Calculated properties

| formula | space group | case | theory | remark | result | lab value |
|---|---|---|---|---|---|---|
| monoclinic SnCu2S3(010) | - | thickness t = 17.1 Å | PBEsol | - | ionization potential 4.9 eV | SnCu2S3 (Cc): ionisation energy = 5.18 eV (powder, photoemission yield spectroscopy) |
| trigonal HfBaCs2S4 | P-3m1, no. 164 | scandium on the barium site, 1/4 substitution | WC | - | density of states within about 0.4 eV of the Fermi level 0.565 states/eV per atom | - |
| trigonal ordered HgS0.5Se0.5(11-20) | P3m1, no. 156 | thickness t = 6.5 Å | HSEsol | - | ionization potential 6.3 eV | - |
| FeB-type TiSi(001) | Pnma, no. 62 | thickness t = 7.4 Å | PBEsol | - | density of states within about 0.2 eV of the Fermi level 1.038 states/eV per atom | - |
| cubic Cu2O(111) | Pn-3m, no. 224 | thickness t = 7.3 Å | LDA+U | - | electron affinity 4.5 eV | Cu2O (cuprite, Pn-3m): electron affinity = 3.2 eV |
| Sb3GaSe4Te2 | Cm | sheet, 1 layer | rev-vdW-DF2 | doubtful | electron affinity 4.9 eV | - |
| monoclinic TaHfSe4 | C2/m, no. 12 | 2D sheet, 2-layer | PBE | doubtful | density of states within about 0.2 eV of the Fermi level 0.377 states/eV per atom | - |
| trigonal ordered In0.5Ga0.5As0.5Sb0.5(11-20) | P3m1, no. 156 | thickness t = 4.3 Å | PBEsol | - | ionization potential 5.2 eV | - |
| monoclinic WNbSe4 | C2/m, no. 12 | 2D sheet, 1-layer slab | rev-vdW-DF2 | doubtful: it includes the strain energy of another functional's geometry | energy of formation -0.6 eV per atom | - |
| rhombohedral ordered Sn0.2Ge0.2Si0.6 | R3m, no. 160 | aluminum on the silicon site (site 2 of 6), 1/18 substitution | r2SCAN | doubtful | density of states within about 0.4 eV of the Fermi level 0.097 states/eV per atom | - |
| Fe2AlB2 | Cmmm | - | PET-OMat-S (machine-learned potential) | - | volume 9 Å³ per atom | volume = 9.28 Å³/atom (diffraction) |
| trigonal ordered WSe1.5Te0.5 | P-3m1, no. 164 | neutral interstitial tellurium, 36-atom supercell, elemental reference states | PET-OMAD-S (machine-learned potential) | doubtful: it includes the strain energy of another functional's geometry | defect formation energy 1.9 eV | - |